| Compound | Symmetry | Case | Functional | Calculated electronic band gap [eV] | measured |
|---|---|---|---|---|---|
| O2 Pb1 Sr1 | Pma2 | on the lattice of BaPbO2 | PBEsol | 1.60 | - |
| O4 Ti1 V1 | Pnc2 | -3.6% biaxial strain in the (100) plane | PBEsol | 0.00 | - |
| Br1 P1 Si1 | Ima2 | on the lattice of SiPI | LDA | 1.12 | - |
| AgSbSe2 (silver antimony selenide) | P4/mmm | - | PBE | 0.00 | AgSbSe2 (Fm-3m): band gap 0.58 eV (298 K) |
| Cd1 Hg1 S1 Se1 | R3m | +1.6% uniaxial strain along [0001] | LAK | 0.33 | - |
| GaScN2 | P3m1 | - | optB88-vdW | 1.99 | - |
| chalcopyrite silver gallium sulfide | I-42d | started as Cc | HSE06@PBE | 2.03 | band gap 2.7 eV (77 K, photoluminescence excitation) |
| As1 Ga1 In1 N1 | Cm | - | PBE | 0.00 | - |
| Al2 Mn1 Te4 | Fmm2 | -2.4% biaxial strain in the (001) plane, other dimensions held | AM05+U | 0.76 | - |
| Ga1 Lu1 O3 | P63/mmc | - | HSE06 | 4.44 | - |
| Ca2SnO4 | Pbam | -1% uniaxial strain along [001] | PBE | 2.81 | unstrained Ca2SnO4 (Pbam): band gap 5.05 eV |
| AgCuCd | Imma | - | PBE+SOC | 0.00 | - |
| F12 Mg4 Na1 Rb3 | Im-3m | +2.25% biaxial strain in the (111) plane | PBEsol | 6.26 | - |
| Br3 Cl3 Rb2 Te1 | R3m | +4.5% uniaxial strain along [11-20], other dimensions held | HSE06@PBE | 2.93 | - |
| Cd3 Ta1 | I4/mmm | at 8 GPa | PBE | 0.00 | - |
| Hf1 N1 Zr1 | Pm | +1.5% biaxial strain in the (001) plane | r²SCAN | 0.00 | - |
| cristobalite-type boron arsenate | I-4 | - | HSE06 | 6.30 | - |
| B3 Ga2 In1 P6 | P3m1 | - | WC | 0.00 | - |
| H1 Ta1 V1 | Cm | +0.5% biaxial strain in the (001) plane | PBEsol | 0.00 | - |
| Al2 Ba1 O6 Pb1 | P4/mmm | at 1.5 GPa | HSE06 | 0.00 | - |
| Sr3Mo2O9 | R-3c | - | PBE | 2.76 | - |
| Ge6 Pb1 Sn1 | Pm | -2% biaxial strain in the (100) plane | PBE | 0.00 | - |
| GaS (gallium(II) sulfide) | P-6m2 | +3% biaxial strain in the (0001) plane, other dimensions held | GW (G₀W₀@PBE) | 2.04 | unstrained GaS (P63/mmc): band gap 2.53 eV |
| Ag3PS4 | Pmn21 | - | PBE0 | 3.01 | optical gap 2.43 eV (at room temperature, by diffuse reflectance) |
| MgCd2Zn2S5 | R3m | at 2 GPa | mBJ | 3.09 | - |
| O4 Ru3 | I41/amd | on the lattice of Fe3O4 | PBE | 0.00 | - |
| zincblende gallium arsenide | - | +1% uniaxial strain along [110] | mBJ | 1.06 | unstrained GaAs (sphalerite, F-43m): band gap 1.42 eV (298 K) |
| orthorhombic silicon diselenide | - | +0.5% biaxial strain in the (100) plane | HSE06@PBE | 2.61 | unstrained SiSe2 (phase not stated): band gap 2.4 eV |
| HgZnSTe | P3m1 | +1.5% biaxial strain in the (0001) plane | HSE06 | 0.60 | - |
| MgZnO2 | P3m1 | -1.5% uniaxial strain along [1-100], other dimensions held | HSE06@PBE | 3.49 | MgZnO2 (alloy, P63mc): band gap 4.5 eV (film) |
| Na2 Zn1 | I4/mcm | - | revPBE | 0.00 | - |
| Ga1 In1 N2 | P3m1 | - | PBE0@PBE | 2.00 | In0.5Ga0.5N (alloy, wurtzite, P63mc): band gap 1.75 eV (film, 295 K, optical absorption) |